Simulation summary

crystal	symmetry	case	method	remark	result	experimental value
Ni3Cu3Rh2	No. 59	2/2 superlattice	r²SCAN	doubtful: it includes the strain energy of another functional's geometry	formation energy from the elements 0.1 eV atom⁻¹	-
AlInSc2N4	No. 6	-	GAM	-	atomic volume 14 Å3/atom	-
Ir4In3Pb3	P2/m	1 + 1 superlattice	optB88-vdW	-	density of states within about 0.4 eV of the Fermi energy 0.512 states/eV per atom	-
CuYMgP2	No. 156	-	mBJ	-	hole conductivity effective mass (directional harmonic mean) 0.340 m_e	-
Ga2AlIr2La2	No. 8	-	PBEsol	-	formation energy from the elements -0.7 eV atom⁻¹	-
periclase (MgO)	-	-	r²SCAN	-	atomic volume 9 Å3/atom	volume = 9.35 Å³/atom (300 K, diffraction)
1T-MnSe2	No. 164	-	r²SCAN	-	density of states within about 0.4 eV of the Fermi energy 0.266 states/eV per atom; spin polarisation of the electronic states near the Fermi level 75.29 %; largest atomic spin magnetic moment 3.351 μ_B	MnSe2 (pyrite, Pa-3): ordered moment = 5 μB (for Mn)
TiSeHBr	No. 160	-	PET-OMAD-S+D3(BJ) (machine-learned potential)	-	formation energy from the elements -1.1 eV atom⁻¹	-
MnAsTe2	No. 166	1/1 superlattice	PET-OMat-S (machine-learned potential)	-	Voigt–Reuss–Hill shear modulus 12.11 GPa; Young's modulus (Voigt–Reuss–Hill average) 33.66 GPa; Poisson's ratio (Hill) 0.390; longitudinal wave speed cL in a polycrystal 3.260 km/s; shear sound speed (polycrystalline) 1.384 km/s; Debye temperature from elastic constants 158.7 K	-
IrCo3	Imm2	-	TM	doubtful: it includes the strain energy of another functional's geometry	formation energy from the elements 0.0 eV atom⁻¹	-
AuAlSn	Pmmn	2 + 2 superlattice	PBEsol	-	average bond length from Sn to its 4 closest atoms 2.873 Å	-
PdCoGe2	No. 14	2/2 superlattice	r²SCAN	-	density of states within about 0.4 eV of the Fermi energy 0.347 states/eV per atom	-
Fe3Ti2As2	No. 160	-	HSE06	-	atomic volume 13 Å3/atom	-
A-type Lu2O3	-	-	MACE-MPA-0 (machine-learned potential)	-	formation energy from the elements -3.8 eV atom⁻¹	Lu2O3 (cubic, Ia-3): formation enthalpy = -1878.2 kJ/mol (298 K)
IrFe3	No. 194	-	LDA	doubtful: it includes the strain energy of another functional's geometry	formation energy from the elements -0.2 eV atom⁻¹	-
Al2K2SeS3	No. 8	-	PBEsol	-	shear sound speed (polycrystalline) 3.353 km/s; Debye temperature from elastic constants 401.8 K	-